Relaxed structures from a DFT study of interstitial Pd in GeSe (Pnma)

They can include metastable forms and reference structures, such as a clean host or a free molecule. Learned potentials proposed many of the starting structures, and made any amorphous part.

A periodic cell (Ge24PdSe24, charge +2), relaxed in r2SCAN+rVV10 with forces of up to 0.10 eV/Å left:
49
Lattice="0 -3.7969 -9.0978 0 -11.3908 0 -10.9665 0 -4.5489" pbc="T T T"
Ge -9.657 -14.183 -13.084
Ge -9.638 -10.416 -13.049
Ge -9.682 -6.645 -13.037
Se -9.303 -12.303 -11.393
Se -9.301 -8.515 -11.385
Se -9.37 -4.71 -11.413
Ge -6.814 -12.281 -10.857
Ge -6.869 -4.68 -10.878
Ge -6.809 -8.43 -10.843
Se -6.966 -10.361 -9.152
Se -7.108 -2.8 -9.176
Se -3.718 -12.432 -9.128
Se -3.474 -8.603 -9.131
Se -7.121 -6.56 -9.148
Se -3.605 -4.856 -9.06
Ge -9.586 -2.77 -8.653
Ge -9.572 -6.656 -8.632
Ge -9.378 -10.392 -8.53
Ge -4.128 -10.442 -7.526
Ge -4.096 -6.782 -7.476
Ge -4.199 -2.938 -7.48
Se -9.322 -4.707 -6.976
Se -9.248 -12.308 -6.896
Se -1.636 -10.612 -6.855
Se -9.245 -8.489 -6.881
Se -1.704 -2.975 -6.689
Se -1.639 -6.68 -6.545
Ge -6.809 -12.289 -6.238
Ge -6.801 -8.453 -6.245
Ge -6.847 -4.657 -6.219
Ge -1.769 -12.462 -5.214
Ge -1.439 -4.739 -4.885
Se -7.201 -10.382 -4.596
Ge -1.632 -8.162 -4.619
Se -7.172 -6.561 -4.568
Se -7.252 -2.795 -4.569
Pd -0.814 -10.385 -4.499
Se -4.067 -12.48 -4.405
Se -4.049 -8.599 -4.393
Se -3.928 -4.795 -4.424
Ge -4.287 -10.554 -2.718
Ge -4.334 -6.672 -2.729
Ge -4.139 -3.003 -2.628
Se -1.712 -6.745 -2.377
Se -1.551 -2.822 -2.364
Se -1.737 -10.507 -2.215
Ge -0.786 -4.698 -0.817
Ge -1.217 -8.543 -0.595
Ge -1.088 -1.033 -0.62

A periodic cell (Ge24PdSe24, charge +4), relaxed in r2SCAN+rVV10 with forces of up to 0.26 eV/Å left:
49
Lattice="0 -3.7969 -9.0978 0 -11.3908 0 -10.9665 0 -4.5489" pbc="T T T"
Se -9.343 -12.278 -11.511
Se -9.285 -8.505 -11.516
Se -9.297 -4.692 -11.487
Ge -6.873 -4.626 -10.762
Ge -6.756 -12.21 -10.679
Ge -6.753 -8.412 -10.699
Ge -1.54 -12.404 -9.587
Ge -1.515 -8.608 -9.548
Ge -1.563 -4.857 -9.473
Se -7.242 -6.539 -9.097
Se -7.322 -2.734 -9.095
Se -4.002 -12.415 -9.011
Se -7.174 -10.312 -9.04
Se -3.965 -8.607 -9.03
Se -4.005 -4.832 -8.862
Ge -9.729 -6.587 -8.571
Ge -9.616 -10.413 -8.47
Ge -9.71 -2.73 -8.414
Ge -4.177 -10.478 -7.328
Ge -4.186 -6.786 -7.202
Ge -4.253 -2.863 -7.233
Se -1.562 -10.469 -7.018
Se -9.419 -8.471 -6.89
Se -1.568 -6.568 -6.909
Se -9.391 -4.668 -6.884
Se -9.377 -12.265 -6.783
Se -1.599 -2.885 -6.785
Ge -6.896 -8.428 -6.316
Ge -6.836 -4.609 -6.273
Ge -6.835 -12.25 -6.225
Ge -0.571 -8.452 -5.576
Ge -0.392 -12.608 -5.468
Ge -1.203 -4.761 -5.146
Se -7.205 -10.314 -4.595
Se -7.246 -6.548 -4.635
Se -7.134 -2.769 -4.551
Se -3.783 -12.331 -4.463
Pd -1.753 -10.752 -4.525
Se -3.605 -8.784 -4.524
Se -3.691 -4.836 -4.53
Ge -9.702 -10.457 -4.096
Ge -9.725 -6.573 -4.127
Ge -9.626 -2.767 -4.098
Ge -4.579 -10.515 -2.908
Ge -4.054 -6.811 -2.936
Ge -4.165 -2.914 -2.914
Se -1.69 -6.712 -2.151
Se -1.763 -2.881 -2.092
Se -1.925 -10.589 -2.047

A periodic cell (Ge24PdSe24), relaxed in r2SCAN+rVV10:
49
Lattice="0 -3.7969 -9.0978 0 -11.3908 0 -10.9665 0 -4.5489" pbc="T T T"
Ge -9.772 -14.233 -13.097
Se -9.301 -8.496 -11.519
Se -9.309 -4.746 -11.483
Se -9.417 -12.336 -11.417
Ge -6.833 -8.511 -10.803
Ge -6.838 -4.673 -10.83
Ge -7.017 -12.267 -10.655
Ge -1.282 -12.346 -9.604
Ge -1.338 -8.524 -9.602
Ge -1.404 -4.757 -9.58
Se -7.209 -6.606 -9.181
Se -7.322 -10.341 -9.084
Se -7.271 -2.821 -9.108
Se -3.783 -12.371 -9.022
Se -3.806 -8.601 -9.029
Se -3.864 -4.784 -9.016
Ge -9.82 -10.409 -8.479
Ge -9.703 -6.591 -8.547
Ge -9.758 -2.85 -8.502
Ge -4.161 -2.877 -7.36
Ge -4.079 -10.484 -7.326
Ge -4.083 -6.742 -7.296
Se -9.365 -12.342 -6.851
Se -9.372 -8.482 -6.895
Se -1.574 -6.609 -6.851
Se -1.575 -10.503 -6.845
Se -9.27 -4.725 -6.84
Se -1.676 -2.888 -6.746
Ge -6.832 -12.316 -6.371
Ge -6.841 -8.506 -6.35
Ge -6.754 -4.695 -6.305
Ge -0.909 -8.558 -5.315
Ge -1.327 -12.359 -5.086
Ge -1.373 -4.768 -5.07
Se -7.287 -10.425 -4.716
Se -7.222 -6.622 -4.662
Se -3.395 -8.542 -4.563
Se -7.088 -2.793 -4.64
Se -3.801 -12.363 -4.541
Se -3.842 -4.813 -4.52
Ge -9.697 -6.646 -4.054
Ge -9.577 -2.808 -4.14
Pd -5.793 -8.656 -3.574
Ge -4.179 -2.89 -2.88
Ge -4.142 -10.471 -2.822
Ge -4.024 -6.77 -2.833
Se -1.634 -10.444 -2.179
Se -1.518 -6.641 -2.164
Se -1.71 -2.862 -2.202

A periodic cell (Ge24PdSe24, charge -1, net moment 1 μB), relaxed in r2SCAN+rVV10:
49
Lattice="0 -3.7969 -9.0978 0 -11.3908 0 -10.9665 0 -4.5489" pbc="T T T"
Ge -9.791 -14.222 -13.115
Se -9.268 -8.497 -11.501
Se -9.317 -4.739 -11.493
Se -9.437 -12.334 -11.409
Ge -6.794 -8.512 -10.773
Ge -6.842 -4.672 -10.825
Ge -7.025 -12.268 -10.645
Ge -1.286 -12.357 -9.584
Ge -1.324 -8.521 -9.612
Ge -1.416 -4.748 -9.594
Se -7.202 -6.601 -9.165
Se -7.267 -2.842 -9.088
Se -3.805 -12.368 -9.015
Se -7.291 -10.323 -9.041
Se -3.787 -8.602 -9.015
Se -3.887 -4.797 -9.041
Ge -9.82 -10.399 -8.481
Ge -9.708 -6.619 -8.545
Ge -9.77 -2.85 -8.502
Ge -4.186 -2.885 -7.367
Ge -4.079 -10.485 -7.297
Ge -4.075 -6.741 -7.292
Se -9.383 -12.332 -6.857
Se -1.552 -10.485 -6.862
Se -9.362 -8.481 -6.874
Se -1.554 -6.602 -6.867
Se -9.296 -4.727 -6.836
Se -1.687 -2.893 -6.763
Ge -6.828 -12.299 -6.385
Ge -6.808 -8.508 -6.35
Ge -6.774 -4.711 -6.312
Ge -0.888 -8.523 -5.306
Ge -1.326 -12.342 -5.11
Ge -1.376 -4.761 -5.081
Se -7.284 -10.424 -4.712
Se -7.082 -2.794 -4.656
Se -3.824 -12.363 -4.586
Se -3.364 -8.543 -4.552
Se -7.211 -6.621 -4.636
Se -3.85 -4.819 -4.555
Ge -9.565 -2.82 -4.135
Ge -9.703 -6.655 -4.042
Pd -5.777 -8.665 -3.552
Ge -4.189 -2.886 -2.92
Ge -4.171 -10.496 -2.809
Ge -4.043 -6.773 -2.835
Se -1.637 -10.445 -2.19
Se -1.517 -6.656 -2.15
Se -1.718 -2.863 -2.225

A periodic cell (Ge24PdSe24, charge +1, net moment 1 μB), relaxed in r2SCAN+rVV10 with forces of up to 0.14 eV/Å left:
49
Lattice="0 -3.7969 -9.0978 0 -11.3908 0 -10.9665 0 -4.5489" pbc="T T T"
Se -9.341 -8.498 -11.531
Se -9.308 -4.713 -11.502
Se -9.451 -12.316 -11.441
Ge -6.846 -8.485 -10.863
Ge -6.84 -4.66 -10.864
Ge -7.116 -12.288 -10.664
Ge -1.391 -12.395 -9.58
Ge -1.384 -8.536 -9.584
Ge -1.406 -4.737 -9.592
Se -7.184 -6.591 -9.207
Se -7.249 -10.36 -9.136
Se -7.261 -2.811 -9.123
Se -3.839 -12.387 -8.979
Se -3.835 -8.608 -9.002
Se -3.858 -4.795 -9.019
Ge -9.663 -6.595 -8.599
Ge -9.735 -10.422 -8.512
Ge -9.762 -2.817 -8.496
Ge -4.102 -10.487 -7.299
Ge -4.103 -6.757 -7.268
Ge -4.175 -2.916 -7.344
Se -9.341 -8.482 -6.922
Se -1.568 -6.601 -6.878
Se -9.312 -4.723 -6.879
Se -9.323 -12.296 -6.838
Se -1.588 -10.526 -6.846
Se -1.687 -2.877 -6.734
Ge -6.856 -8.447 -6.351
Ge -6.788 -12.295 -6.291
Ge -6.803 -4.678 -6.299
Ge -0.848 -8.562 -5.36
Ge -1.355 -12.356 -5.072
Ge -1.305 -4.774 -5.101
Se -7.198 -10.334 -4.652
Se -3.447 -8.528 -4.728
Se -7.207 -6.602 -4.633
Se -7.139 -2.798 -4.604
Se -3.837 -12.396 -4.493
Se -3.797 -4.782 -4.533
Ge -9.698 -6.633 -4.091
Ge -9.638 -2.78 -4.134
Ge -9.694 -10.422 -4.048
Pd -5.548 -8.669 -3.335
Ge -3.942 -6.782 -3
Ge -4.143 -2.929 -2.835
Ge -4.203 -10.654 -2.667
Se -1.735 -10.436 -2.221
Se -1.687 -2.867 -2.174
Se -1.611 -6.671 -2.137

A periodic cell (Ge24PdSe24, charge +3, net moment 1 μB), relaxed in r2SCAN+rVV10:
49
Lattice="0 -3.7969 -9.0978 0 -11.3908 0 -10.9665 0 -4.5489" pbc="T T T"
Se -9.371 -8.503 -11.581
Se -9.342 -4.722 -11.511
Se -9.494 -12.334 -11.449
Ge -6.877 -8.489 -10.877
Ge -6.881 -4.677 -10.911
Ge -7.206 -12.308 -10.642
Ge -1.397 -8.55 -9.557
Ge -1.412 -12.388 -9.455
Ge -1.429 -4.794 -9.514
Se -7.252 -10.375 -9.159
Se -7.19 -6.597 -9.231
Se -3.857 -8.614 -9.052
Se -3.9 -4.795 -9.072
Se -7.251 -2.821 -9.132
Se -3.872 -12.408 -8.987
Ge -9.642 -6.592 -8.577
Ge -9.739 -10.444 -8.487
Ge -9.754 -2.83 -8.436
Ge -4.171 -6.727 -7.369
Ge -4.257 -2.933 -7.373
Ge -4.158 -10.486 -7.342
Se -1.634 -10.523 -6.874
Se -9.344 -8.496 -6.909
Se -1.608 -6.6 -6.897
Se -9.248 -4.737 -6.853
Se -9.269 -12.285 -6.803
Se -1.786 -2.891 -6.696
Ge -6.876 -8.456 -6.37
Ge -6.727 -12.304 -6.242
Ge -6.712 -4.675 -6.238
Ge -0.647 -8.54 -5.512
Ge -1.34 -12.339 -5.096
Ge -1.277 -4.798 -5.103
Se -3.481 -8.558 -4.731
Se -7.198 -10.31 -4.625
Se -7.194 -6.654 -4.58
Se -7.116 -2.803 -4.567
Se -3.845 -12.37 -4.458
Se -3.783 -4.805 -4.444
Ge -9.641 -2.748 -4.184
Ge -9.698 -10.444 -4.067
Ge -9.717 -6.672 -4.113
Pd -5.641 -8.564 -3.333
Ge -3.917 -10.366 -3.01
Ge -3.925 -6.791 -2.97
Ge -4.125 -2.906 -2.731
Se -1.646 -10.466 -2.126
Se -1.646 -6.712 -2.076
Se -1.659 -2.869 -2.139

A periodic cell (Ge24PdSe24, charge +3, net moment 1 μB), relaxed in r2SCAN+rVV10 with forces of up to 0.14 eV/Å left:
49
Lattice="0 -3.7969 -9.0978 0 -11.3908 0 -10.9665 0 -4.5489" pbc="T T T"
Ge -9.719 -10.394 -13.076
Ge -9.773 -6.713 -13.126
Se -9.298 -4.631 -11.604
Se -9.343 -12.299 -11.427
Se -9.406 -8.5 -11.377
Ge -6.859 -12.195 -10.875
Ge -6.914 -8.464 -10.878
Ge -6.801 -4.643 -10.818
Ge -1.311 -12.46 -9.637
Ge -1.318 -4.785 -9.623
Ge -1.4 -8.549 -9.505
Se -7.213 -10.355 -9.165
Se -7.319 -6.549 -9.193
Se -7.134 -2.757 -9.159
Se -3.822 -12.484 -9.021
Se -3.891 -8.62 -9.031
Se -3.803 -4.846 -9.045
Ge -9.702 -10.382 -8.683
Ge -9.667 -6.576 -8.399
Ge -9.452 -2.81 -8.422
Ge -4.254 -10.557 -7.398
Ge -4.146 -6.709 -7.337
Ge -4.156 -3.01 -7.335
Se -9.367 -12.275 -6.924
Se -9.389 -8.494 -6.908
Se -1.644 -6.842 -6.846
Se -9.279 -4.685 -6.81
Se -1.545 -2.714 -6.789
Se -1.759 -10.516 -6.734
Ge -6.833 -12.279 -6.257
Ge -6.841 -8.412 -6.301
Ge -6.771 -4.647 -6.157
Ge -0.138 -4.114 -5.4
Ge -1.597 -8.632 -5.105
Ge -1.36 -12.293 -5.011
Se -7.207 -10.342 -4.654
Se -7.205 -6.57 -4.558
Se -3.805 -12.502 -4.473
Se -3.996 -8.696 -4.459
Se -3.42 -5.014 -4.49
Se -7.252 -2.744 -4.524
Pd -1.09 -6.085 -4.427
Ge -9.692 -10.257 -4.14
Ge -4.325 -6.737 -2.851
Ge -3.991 -3.091 -2.866
Ge -4.181 -10.623 -2.779
Se -1.693 -10.506 -2.226
Se -1.594 -2.929 -2.161
Se -1.802 -6.669 -2.081

A periodic cell (Ge24PdSe24, charge +3, net moment 1 μB), relaxed in r2SCAN+rVV10 with forces of up to 0.23 eV/Å left:
49
Lattice="0 -3.7969 -9.0978 0 -11.3908 0 -10.9665 0 -4.5489" pbc="T T T"
Se -9.326 -12.276 -11.496
Se -9.284 -8.507 -11.524
Se -9.285 -4.697 -11.475
Ge -6.854 -4.632 -10.751
Ge -6.755 -12.226 -10.68
Ge -6.735 -8.408 -10.688
Ge -1.534 -12.402 -9.591
Ge -1.52 -8.607 -9.557
Ge -1.569 -4.862 -9.491
Se -7.245 -6.54 -9.083
Se -7.292 -2.743 -9.084
Se -3.986 -12.416 -9.003
Se -7.134 -10.327 -9.041
Se -3.975 -8.596 -9.033
Se -4.006 -4.835 -8.865
Ge -9.73 -6.596 -8.555
Ge -9.59 -10.391 -8.5
Ge -9.704 -2.749 -8.426
Ge -4.17 -10.474 -7.332
Ge -4.176 -6.786 -7.195
Ge -4.219 -2.868 -7.221
Se -1.562 -10.454 -7.023
Se -9.403 -8.471 -6.87
Se -1.568 -6.583 -6.904
Se -9.404 -4.685 -6.863
Se -9.373 -12.252 -6.804
Se -1.596 -2.897 -6.789
Ge -6.887 -8.43 -6.305
Ge -6.854 -4.635 -6.275
Ge -6.842 -12.254 -6.241
Ge -0.559 -8.474 -5.575
Ge -0.424 -12.59 -5.427
Ge -1.226 -4.774 -5.13
Se -7.199 -10.327 -4.598
Se -7.208 -6.557 -4.606
Se -7.139 -2.775 -4.563
Se -3.815 -12.334 -4.495
Pd -1.798 -10.693 -4.528
Se -3.669 -8.734 -4.527
Se -3.724 -4.831 -4.546
Ge -9.686 -10.452 -4.078
Ge -9.685 -6.596 -4.137
Ge -9.622 -2.767 -4.098
Ge -4.579 -10.509 -2.93
Ge -4.096 -6.79 -2.927
Ge -4.195 -2.897 -2.925
Se -1.708 -6.712 -2.154
Se -1.92 -10.575 -2.059
Se -1.77 -2.883 -2.116

A periodic cell (Ge24PdSe24, charge +2), relaxed in r2SCAN+rVV10 with forces of up to 0.14 eV/Å left:
49
Lattice="0 -3.7969 -9.0978 0 -11.3908 0 -10.9665 0 -4.5489" pbc="T T T"
Ge -9.218 -14.143 -12.907
Se -9.264 -8.459 -11.553
Se -9.174 -12.224 -11.446
Se -9.213 -4.672 -11.441
Ge -6.775 -8.389 -10.884
Ge -6.687 -12.268 -10.758
Ge -6.728 -4.625 -10.706
Ge -1.299 -8.595 -9.602
Ge -1.412 -4.818 -9.625
Se -7.051 -10.307 -9.197
Se -7.187 -6.544 -9.138
Se -7.214 -2.736 -9.071
Se -3.743 -8.637 -9.002
Se -3.835 -4.856 -8.976
Se -3.802 -12.488 -8.895
Ge -9.521 -10.311 -8.694
Ge -9.708 -6.549 -8.562
Ge -9.748 -2.771 -8.52
Ge -4.008 -10.505 -7.284
Ge -4.05 -6.782 -7.292
Ge -4.069 -3.034 -7.219
Se -9.223 -12.136 -6.923
Se -9.22 -8.471 -6.945
Se -9.352 -4.67 -6.863
Se -1.562 -10.54 -6.719
Se -1.579 -6.705 -6.721
Se -1.603 -2.926 -6.684
Ge -6.697 -8.277 -6.434
Ge -6.837 -4.587 -6.366
Ge -6.71 -12.272 -6.343
Pd -10.767 -10.437 -5.569
Ge -1.383 -12.399 -4.981
Ge -1.286 -8.632 -5.04
Ge -1.285 -4.809 -5.026
Se -6.934 -10.301 -4.707
Se -7.095 -6.517 -4.667
Se -7.151 -2.719 -4.659
Se -3.907 -12.486 -4.608
Se -3.825 -8.57 -4.618
Se -3.772 -4.85 -4.479
Ge -9.566 -6.579 -4.141
Ge -9.627 -2.752 -4.107
Ge -4.676 -10.509 -3.145
Ge -4.184 -6.763 -2.863
Ge -4.167 -2.938 -2.832
Se -1.967 -10.574 -2.337
Se -1.677 -6.742 -2.179
Se -1.669 -2.923 -2.204
Ge -1.526 -8.721 -0.696

A periodic cell (Ge24PdSe24, charge +2), relaxed in r2SCAN+rVV10:
49
Lattice="0 -3.7969 -9.0978 0 -11.3908 0 -10.9665 0 -4.5489" pbc="T T T"
Ge -9.596 -14.226 -13.068
Ge -9.714 -6.608 -13.059
Se -9.283 -12.27 -11.443
Se -9.238 -8.502 -11.422
Se -9.262 -4.713 -11.383
Ge -6.801 -12.168 -10.898
Ge -6.74 -8.497 -10.786
Ge -6.745 -4.761 -10.815
Ge -1.376 -4.811 -9.479
Se -7.188 -2.734 -9.273
Se -3.688 -8.689 -9.162
Se -3.736 -12.337 -9.07
Se -7.163 -10.391 -9.111
Se -7.102 -6.62 -9.098
Se -3.876 -4.976 -9.091
Ge -9.658 -10.423 -8.611
Ge -9.585 -6.63 -8.577
Ge -9.689 -2.817 -8.501
Ge -5.257 -13.604 -7.677
Ge -4.105 -10.463 -7.441
Ge -4.072 -6.841 -7.412
Se -9.309 -12.29 -6.863
Se -9.299 -8.542 -6.877
Se -9.106 -4.725 -6.912
Se -1.662 -10.583 -6.741
Se -1.604 -6.792 -6.708
Se -2.013 -3.098 -6.722
Pd -4.336 -4.14 -6.639
Ge -6.743 -8.47 -6.282
Ge -6.942 -12.229 -6.156
Ge -6.726 -4.637 -6.098
Ge -1.451 -12.534 -5.135
Ge -1.3 -8.682 -5.054
Ge -1.208 -4.842 -5.081
Se -7.048 -6.575 -4.582
Se -7.099 -10.346 -4.539
Se -7.163 -2.752 -4.532
Se -3.827 -12.451 -4.397
Se -3.762 -8.691 -4.43
Se -3.687 -4.846 -4.317
Ge -9.584 -6.573 -4.022
Ge -4.058 -10.542 -2.715
Ge -4.076 -6.881 -2.701
Ge -4.016 -2.924 -2.66
Se -1.538 -6.74 -2.268
Se -1.572 -10.596 -2.189
Se -1.52 -2.906 -2.149
Ge -0.803 -8.65 -0.761
Ge -1.218 -4.857 -0.537

A periodic cell (Ge24PdSe24, charge +2, net moment 2 μB), relaxed in r2SCAN+rVV10:
49
Lattice="0 -3.7969 -9.0978 0 -11.3908 0 -10.9665 0 -4.5489" pbc="T T T"
Ge -9.266 -14.174 -12.892
Se -9.24 -8.486 -11.536
Se -9.137 -12.24 -11.421
Se -9.189 -4.711 -11.402
Ge -6.653 -12.284 -10.75
Ge -6.765 -8.398 -10.844
Ge -6.726 -4.671 -10.667
Ge -1.288 -8.561 -9.604
Se -7.026 -10.332 -9.18
Se -7.227 -6.598 -9.08
Se -7.181 -2.762 -9.059
Se -3.737 -8.605 -9.009
Se -3.792 -4.819 -8.965
Se -3.828 -12.442 -8.918
Ge -9.509 -10.358 -8.742
Ge -9.726 -2.829 -8.576
Ge -9.774 -6.589 -8.527
Ge -4.03 -10.48 -7.301
Ge -4.022 -6.759 -7.292
Ge -4.061 -2.973 -7.219
Se -9.247 -12.19 -6.979
Se -9.253 -8.558 -6.916
Se -9.37 -4.687 -6.874
Se -1.577 -10.511 -6.738
Se -1.561 -6.683 -6.722
Se -1.584 -2.902 -6.694
Ge -6.7 -8.35 -6.386
Ge -6.845 -4.61 -6.37
Ge -6.747 -12.284 -6.341
Pd -10.721 -10.428 -5.667
Ge -1.374 -12.372 -5.007
Ge -1.303 -8.62 -5.03
Ge -1.262 -4.786 -5.036
Se -6.961 -10.341 -4.676
Se -7.078 -6.538 -4.663
Se -7.164 -2.75 -4.658
Se -3.9 -12.473 -4.621
Se -3.84 -8.555 -4.615
Se -3.755 -4.812 -4.475
Ge -9.534 -6.608 -4.109
Ge -9.63 -2.775 -4.073
Ge -4.653 -10.518 -3.122
Ge -4.176 -6.736 -2.866
Ge -4.191 -2.911 -2.841
Se -2.056 -10.49 -2.366
Se -1.672 -6.707 -2.178
Se -1.671 -2.87 -2.207
Ge -1.497 -8.672 -0.653
Ge -1.455 -0.915 -0.662

A periodic cell (Ge24PdSe24, charge +1, net moment 1 μB), relaxed in r2SCAN+rVV10:
49
Lattice="0 -3.7969 -9.0978 0 -11.3908 0 -10.9665 0 -4.5489" pbc="T T T"
Ge -9.376 -6.684 -12.934
Se -9.325 -12.391 -11.493
Se -9.277 -8.592 -11.41
Se -9.255 -4.762 -11.434
Ge -6.826 -12.305 -10.857
Ge -6.746 -4.773 -10.792
Ge -6.788 -8.548 -10.738
Ge -1.324 -12.433 -9.586
Ge -1.222 -8.824 -9.312
Se -7.115 -2.839 -9.18
Se -7.204 -10.457 -9.125
Se -3.712 -8.557 -9.11
Se -7.213 -6.652 -9.105
Se -3.783 -12.431 -8.986
Se -3.871 -4.84 -8.972
Ge -9.579 -2.866 -8.697
Ge -9.727 -10.477 -8.581
Ge -9.75 -6.703 -8.56
Ge -4.099 -10.481 -7.374
Ge -4.114 -6.787 -7.329
Ge -4.107 -2.91 -7.286
Se -9.295 -4.714 -6.953
Se -9.315 -12.414 -6.936
Se -9.373 -8.588 -6.888
Se -1.67 -10.486 -6.728
Se -1.674 -6.695 -6.663
Se -1.669 -2.952 -6.622
Ge -6.807 -12.267 -6.36
Ge -6.87 -8.52 -6.333
Ge -6.798 -4.788 -6.298
Pd -10.947 -3.039 -5.609
Ge -1.357 -8.618 -5.047
Ge -1.412 -12.502 -4.867
Ge -1.464 -4.824 -4.918
Se -7.058 -2.844 -4.655
Se -3.938 -12.35 -4.606
Se -7.182 -10.44 -4.641
Se -7.216 -6.652 -4.623
Se -3.961 -4.929 -4.51
Se -3.831 -8.61 -4.44
Ge -9.647 -10.497 -4.088
Ge -9.684 -6.688 -4.04
Ge -4.525 -2.949 -2.983
Ge -4.205 -10.532 -2.834
Ge -4.139 -6.761 -2.719
Se -1.969 -2.764 -2.544
Se -1.71 -10.499 -2.194
Se -1.624 -6.713 -2.12
Ge -1.518 -1.084 -0.667

A periodic cell (Ge24PdSe24, charge +1, net moment 1 μB), relaxed in r2SCAN+rVV10 with forces of up to 0.10 eV/Å left:
49
Lattice="0 -3.7969 -9.0978 0 -11.3908 0 -10.9665 0 -4.5489" pbc="T T T"
Ge -9.763 -14.229 -13.064
Ge -9.768 -6.637 -13.081
Se -9.337 -12.289 -11.486
Se -9.313 -8.537 -11.458
Se -9.336 -4.729 -11.416
Ge -6.85 -12.265 -10.89
Ge -6.806 -8.49 -10.861
Ge -6.805 -4.72 -10.865
Se -3.425 -12.403 -9.204
Se -7.241 -10.405 -9.193
Se -7.142 -6.61 -9.173
Se -7.232 -2.772 -9.215
Se -3.813 -8.621 -9.098
Se -3.819 -4.815 -9.106
Ge -9.739 -10.445 -8.663
Ge -9.648 -6.592 -8.715
Ge -9.732 -2.855 -8.62
Pd -5.66 -12.404 -7.944
Ge -3.973 -10.595 -7.501
Ge -4.154 -6.729 -7.427
Ge -4.088 -2.935 -7.391
Se -9.364 -8.512 -7.008
Se -9.326 -4.739 -6.975
Se -9.496 -12.332 -6.918
Se -1.699 -6.684 -6.759
Se -1.601 -10.491 -6.701
Se -1.653 -2.888 -6.744
Ge -6.85 -4.67 -6.363
Ge -6.869 -8.501 -6.328
Ge -7.166 -12.295 -6.135
Ge -1.38 -8.557 -5.07
Ge -1.369 -12.401 -5.036
Ge -1.404 -4.793 -5.044
Se -7.186 -6.598 -4.685
Se -7.276 -10.372 -4.603
Se -7.267 -2.827 -4.605
Se -3.83 -12.411 -4.476
Se -3.84 -8.619 -4.51
Se -3.874 -4.817 -4.509
Ge -9.66 -6.613 -4.07
Ge -4.117 -10.502 -2.808
Ge -4.123 -6.756 -2.792
Ge -4.181 -2.932 -2.83
Se -1.607 -10.534 -2.335
Se -1.592 -6.63 -2.347
Se -1.699 -2.911 -2.224
Ge -0.816 -8.575 -0.862
Ge -1.326 -4.804 -0.573
Ge -1.345 -0.991 -0.574

A periodic cell (Ge24PdSe24), relaxed in r2SCAN+rVV10 with forces of up to 0.10 eV/Å left:
49
Lattice="0 -3.7969 -9.0978 0 -11.3908 0 -10.9665 0 -4.5489" pbc="T T T"
Se -9.276 -12.32 -11.511
Se -9.259 -4.707 -11.536
Se -9.341 -8.527 -11.434
Ge -6.825 -12.272 -10.805
Ge -6.799 -4.678 -10.817
Ge -6.977 -8.53 -10.651
Ge -1.399 -12.24 -9.609
Ge -1.347 -8.518 -9.607
Ge -1.347 -4.682 -9.558
Se -7.192 -2.8 -9.156
Se -7.249 -10.428 -9.077
Se -7.209 -6.577 -9.128
Se -3.818 -12.33 -8.981
Se -3.801 -8.523 -8.968
Se -3.798 -4.76 -8.947
Ge -9.711 -6.619 -8.553
Ge -9.764 -10.431 -8.471
Ge -9.695 -2.801 -8.545
Ge -4.101 -10.452 -7.317
Ge -4.024 -6.648 -7.254
Ge -4.031 -2.957 -7.146
Se -9.337 -8.499 -6.861
Se -9.333 -4.71 -6.911
Se -1.508 -2.744 -6.859
Se -9.268 -12.326 -6.832
Se -1.523 -6.674 -6.785
Se -1.617 -10.393 -6.718
Ge -6.806 -8.508 -6.357
Ge -6.833 -4.698 -6.369
Ge -6.747 -12.285 -6.297
Ge -0.933 -4.703 -5.249
Ge -1.306 -12.294 -5.077
Ge -1.313 -8.512 -5.019
Se -3.442 -4.53 -4.75
Se -7.175 -6.596 -4.701
Se -3.784 -12.292 -4.571
Se -7.075 -10.377 -4.632
Se -7.118 -2.852 -4.624
Se -3.805 -8.522 -4.472
Ge -9.565 -10.402 -4.143
Ge -9.61 -2.85 -4.071
Ge -9.668 -6.618 -4.043
Pd -5.496 -4.961 -3.403
Ge -4.147 -10.469 -2.88
Ge -4.013 -2.864 -2.888
Ge -4.268 -6.892 -2.528
Se -1.698 -10.411 -2.153
Se -1.768 -6.534 -2.25
Se -1.566 -2.792 -2.145

A periodic cell (Ge24PdSe24), relaxed in r2SCAN+rVV10 with forces of up to 0.11 eV/Å left:
49
Lattice="0 -3.7969 -9.0978 0 -11.3908 0 -10.9665 0 -4.5489" pbc="T T T"
Ge -9.674 -6.618 -13.098
Se -8.924 -12.319 -11.47
Se -9.317 -4.681 -11.45
Se -9.346 -8.551 -11.445
Ge -6.862 -8.464 -10.873
Ge -6.847 -4.699 -10.843
Ge -6.392 -12.271 -10.636
Ge -1.368 -8.579 -9.568
Ge -1.394 -4.724 -9.573
Se -7.217 -6.597 -9.175
Se -3.943 -12.404 -9.051
Se -7.077 -10.332 -9.115
Se -7.096 -2.854 -9.105
Se -3.85 -8.56 -9.039
Se -3.865 -4.828 -9.039
Ge -9.563 -10.451 -8.607
Ge -9.684 -6.654 -8.578
Ge -9.591 -2.778 -8.624
Pd -0.422 -12.312 -7.665
Ge -4.34 -10.472 -7.406
Ge -4.332 -2.962 -7.357
Ge -4.168 -6.711 -7.321
Se -9.251 -12.304 -6.91
Se -9.301 -8.541 -6.897
Se -9.381 -4.718 -6.933
Se -1.654 -6.669 -6.754
Se -1.843 -10.401 -6.673
Se -1.815 -2.911 -6.716
Ge -6.894 -4.676 -6.369
Ge -6.761 -12.328 -6.284
Ge -6.784 -8.486 -6.332
Ge -1.332 -12.344 -5.063
Ge -1.282 -4.777 -5.079
Ge -1.314 -8.518 -5.036
Se -7.021 -10.412 -4.659
Se -7.09 -6.578 -4.688
Se -7.208 -2.832 -4.627
Se -3.846 -12.431 -4.479
Se -3.806 -8.554 -4.5
Se -3.769 -4.768 -4.496
Ge -9.603 -6.682 -4.051
Ge -9.552 -10.353 -4.048
Ge -4.284 -10.508 -2.905
Ge -4.238 -6.674 -2.875
Ge -4.141 -2.923 -2.772
Se -1.775 -10.496 -2.245
Se -1.754 -6.651 -2.213
Se -1.656 -2.857 -2.137
Ge -1.507 -8.589 -0.674
